Computed values

[r²SCAN] Nb4N2SnS (space group P-6m2): calculated band gap = 0.00 eV
[DSH] zincblende magnesium telluride, uniaxially strained by -3.6% along [001]: calculated band gap = 3.64 eV [experimental value: unstrained MgTe (F-43m): band gap 3.6 eV]